{"formula": "Ge1 S4 Se6 Sn4", "sg": "P3m1", "xc": "HSE06+D3(BJ)", "calculated largest energy gap near the Fermi level [eV]": 0.648, "calculated E_LUMO − E_HOMO [eV]": 0.648}
{"formula": "4H-SiC", "sg": "P63mc", "case": "Zn incorporated on the Si sublattice (site 2 of 2), 1 out of 16", "xc": "hybrid DFT (HSE06)", "remark": "doubtful: a hybrid seldom loses a moment, so this one has probably kept a false state from its start", "calculated largest energy gap near the Fermi level [eV]": 2.103, "calculated E_LUMO − E_HOMO [eV]": 0.000, "total magnetization of the cell [μ_B]": 0.111, "largest single-site spin moment (m_max) [μ_B]": 0.029, "experiment": "undoped SiC (4H, P63mc): band gap = 3.23 eV (300 K)"}
{"formula": "O3 Si1 Zn1", "sg": "Pnma", "case": "neutral missing Si atom, 40-atom host supercell", "xc": "SCAN+rVV10", "remark": "doubtful: the moment doesn't fit the electron count, so bands are partly filled on this k-mesh", "calculated largest energy gap near the Fermi level [eV]": 4.620, "calculated E_LUMO − E_HOMO [eV]": 0.000}
{"formula": "F3 Ge1 K1", "sg": "P21/m", "xc": "r²SCANh", "calculated largest energy gap near the Fermi level [eV]": 4.581, "calculated E_LUMO − E_HOMO [eV]": 4.581}
{"formula": "Ni1 O1", "sg": "R-3m", "xc": "DD-RSH-CAM", "calculated largest energy gap near the Fermi level [eV]": 4.698, "calculated E_LUMO − E_HOMO [eV]": 4.698, "largest single-site spin moment (m_max) [μ_B]": 1.756, "experiment": "band gap = 3.5 eV (4 K, optical reflectivity), ordered moment = 2 μB (rhombohedral, for Ni, neutron diffraction)"}
{"formula": "In3GaAl3N7", "sg": "Cm", "case": "Cd substituting for In (site 1 of 3), 1 in 6", "xc": "DD-PBE0", "calculated largest energy gap near the Fermi level [eV]": 1.013, "calculated E_LUMO − E_HOMO [eV]": 0.000}
{"formula": "Bi1 O4 P1", "sg": "Cmcm", "xc": "r²SCANh+SOC", "calculated largest energy gap near the Fermi level [eV]": 4.262, "calculated E_LUMO − E_HOMO [eV]": 4.262, "experiment": "Bi1 O4 P1 (phase not stated): band gap = 3.85 eV"}
{"formula": "Br6 Cs1 Na1 Pb2", "sg": "R3", "xc": "DD-r²SCANH", "calculated largest energy gap near the Fermi level [eV]": 4.276, "calculated E_LUMO − E_HOMO [eV]": 4.276}
{"formula": "eulytite (Bi4Si3O12)", "case": "Te incorporated on the Si sublattice, 1 out of 6", "xc": "DD-PBE0", "calculated largest energy gap near the Fermi level [eV]": 4.517, "calculated E_LUMO − E_HOMO [eV]": 4.517, "experiment": "undoped Bi4Si3O12 (I-43d): optical gap = 4.35 eV (single crystal, transmission cut-off wavelength)"}
{"formula": "Ba2LaNbO6", "sg": "R-3", "xc": "DFT (r2SCAN)", "calculated largest energy gap near the Fermi level [eV]": 3.683, "calculated E_LUMO − E_HOMO [eV]": 3.683}
{"formula": "Ga7 In1 S4 Se4", "sg": "Pm", "xc": "HSE06+D3(BJ)", "calculated largest energy gap near the Fermi level [eV]": 2.012, "calculated E_LUMO − E_HOMO [eV]": 2.012}
{"formula": "alpha-cristobalite SiO2", "xc": "PBEsol+D3", "calculated largest energy gap near the Fermi level [eV]": 5.596, "calculated E_LUMO − E_HOMO [eV]": 5.596, "experiment": "SiO2 (amorphous, fused silica): band gap = 9.0 eV (298 K)"}